{"formula": "orthorhombic BiCdO2I", "sg": "Cmcm", "xc": "r2SCAN", "high-frequency dielectric constant ε∞": 5.87}
{"formula": "cubic In2TeCl6", "sg": "Fm-3m", "xc": "r2SCAN+rVV10", "crystallographic density Dx [g/cc]": 3.79, "energy relative to competing phases [meV atom⁻¹]": 398, "cohesive energy Ec [eV atom⁻¹]": 2.64}
{"formula": "hexagonal CsTlO(CO3)", "sg": "P-6", "xc": "r2SCAN", "ΔHf [eV atom⁻¹]": -1.3}
{"formula": "hexagonal Lu2CBi", "sg": "P63/mmc", "xc": "r2SCAN+rVV10", "crystallographic density Dx [g/cc]": 11.50, "energy relative to competing phases [meV atom⁻¹]": -40, "cohesive energy Ec [eV atom⁻¹]": 5.64, "D(EF) [per eV per atom]": 0.23}
{"formula": "cubic Cs2SeCl6", "sg": "Fm-3m", "xc": "r2SCAN+rVV10", "crystallographic density Dx [g/cc]": 3.48, "energy relative to competing phases [meV atom⁻¹]": -120, "cohesive energy Ec [eV atom⁻¹]": 2.80}
{"formula": "CsAuTe", "sg": "Pmma", "case": "temperature: 600, doping: 20", "xc": "a relaxation time of 10 fs in r2SCAN with spin-orbit coupling", "doping-optimized n-type power factor at 600 K for a 10 fs scattering time [μW/(cm K²)]": 9.2, "maximum p-type power factor at 600 K (τ = 10 fs) [μW/(cm K²)]": 12.3}
{"formula": "ZrTi2O6", "sg": "I-42d", "xc": "r2SCAN", "calculated band gap Eg [eV]": 2.7}
{"formula": "orthorhombic Sr3SiO", "sg": "C2221", "xc": "HSE06", "cell volume per atom [Å^3/atom]": 26, "measured": "Sr3SiO (Pnma): volume 25.54 Å³/atom (diffraction)"}
{"formula": "gamma-GaSe", "sg": "R3m", "case": "start: r²SCAN", "xc": "G0W0 from r2SCAN", "minimum direct G0W0 band gap (r2SCAN starting point) [eV]": 2.10, "energy difference between the lowest direct and fundamental quasiparticle gaps (G₀W₀, r²SCAN starting point) [eV]": 0.00, "measured": "band gap 2.0 eV"}
{"formula": "hexagonal Ti2CP", "sg": "P63/mmc", "xc": "r2SCAN", "magnetization M [Bohr magnetons per atom]": 0.0}
{"formula": "trigonal NaHg2InO4", "sg": "P-3m1", "xc": "r2SCAN", "cell volume per atom [Å^3/atom]": 16}
{"formula": "cubic CaMgNi4", "sg": "F-43m", "xc": "r2SCAN", "magnetization M [Bohr magnetons per atom]": 0.2}
{"formula": "hexagonal NaNbSe2", "sg": "P63/mmc", "xc": "r2SCAN", "magnetization M [Bohr magnetons per atom]": 0.0}
{"formula": "Ca3AsCl3", "sg": "I4132", "xc": "r2SCAN", "ΔHf [eV atom⁻¹]": -2.3}
{"formula": "rhombohedral NbPt2Sn2", "sg": "R3m", "xc": "r2SCAN", "cell volume per atom [Å^3/atom]": 24}
{"formula": "Cd(HCO2)2", "sg": "Pnnm", "xc": "r2SCAN, of the electrons alone, at long wavelengths", "refractive index": 1.630, "birefringence δ": 0.266}
{"formula": "Th2N2ClF", "sg": "P4/nmm", "case": "temperature: 300", "xc": "r2SCAN", "lattice thermal conductivity along the most conductive direction at 300 K (BTE, r2SCAN) [W/(m K)]": 8.22, "κ_lat along the lowest-conductivity axis (T = 300 K, r²SCAN) [W/(m K)]": 1.09, "lattice thermal conductivity anisotropy κ_max/κ_min at 300 K (r2SCAN)": 7.5, "κL (avg., isotopically pure, 300 K, r2SCAN-BTE) [W/(m K)]": 5.88, "mean fractional phonon linewidth ⟨Γ/ω⟩ at T = 300 K from r²SCAN [%]": 2.2, "off-diagonal share of the lattice thermal conductivity at 300 K from r2SCAN Boltzmann transport [%]": 4}
{"formula": "trigonal ScSCl", "sg": "P3m1", "xc": "rev-vdW-DF2", "cell volume per atom [Å^3/atom]": 23}
{"formula": "monoclinic Rb2MoSe4", "sg": "P21/m", "xc": "an optimally tuned hybrid (PBE-based)", "tuned amount of Fock exchange in the short range [%]": 24.3, "spread Ω of the Wannier function used in the optimal tuning [Å²]": 2.71}
{"formula": "orthorhombic YAgSe2", "sg": "P212121", "xc": "r2SCAN", "cell volume per atom [Å^3/atom]": 25}
{"formula": "rhombohedral CaZrN2", "sg": "R-3m", "xc": "r2SCAN", "ion-clamped dielectric constant (r²SCAN)": 8.59}
{"formula": "α-GeTe", "sg": "R3m", "xc": "r2SCAN with spin-orbit coupling", "r2SCAN VBM valley splitting [meV]": 147}
{"formula": "Mg2In", "sg": "Pnma", "xc": "r2SCAN", "crystallographic density Dx [g/cc]": 4.02, "energy relative to competing phases [meV atom⁻¹]": 11, "cohesive energy Ec [eV atom⁻¹]": 2.06, "D(EF) [per eV per atom]": 0.36}
{"formula": "LiBeF3", "sg": "P-421c", "xc": "HSE06", "calculated band gap Eg [eV]": 10.0}
{"formula": "tetragonal Y2MgZrSb2", "sg": "P-4m2", "xc": "r2SCAN", "cell volume per atom [Å^3/atom]": 25}
{"formula": "β-CdUO4", "xc": "HSE06", "calculated smallest direct gap [eV]": 3.92}
{"formula": "Ba(N3)Cl", "sg": "P21/m", "case": "gap: HSE06, wavelength: 589, thickness: 500", "xc": "an independent-particle absorption spectrum (r2SCAN, shifted to HSE06's gap)", "Abbe number": 30.6}
{"formula": "orthorhombic Tl2MoO4", "sg": "Pna21", "xc": "r2SCAN+rVV10", "ΔHf [eV atom⁻¹]": -1.7}
{"formula": "tetragonal RbF3", "sg": "I41/amd", "xc": "r2SCAN+rVV10", "magnetization M [Bohr magnetons per atom]": 0.0}
{"formula": "monoclinic YCH", "sg": "C2/m", "xc": "r2SCAN", "crystallographic density Dx [g/cc]": 4.33, "D(EF) [per eV per atom]": 0.22}
{"formula": "rutile-type TaO2", "xc": "optB86b-vdW", "calculated band gap Eg [eV]": 0.0, "measured": "TaO2 (P42/mnm): band gap 0.3 eV (film, spectroscopic ellipsometry)"}
{"formula": "trigonal Cs2LiScCl6", "sg": "P-3m1", "xc": "HSE06", "calculated band gap Eg [eV]": 5.5}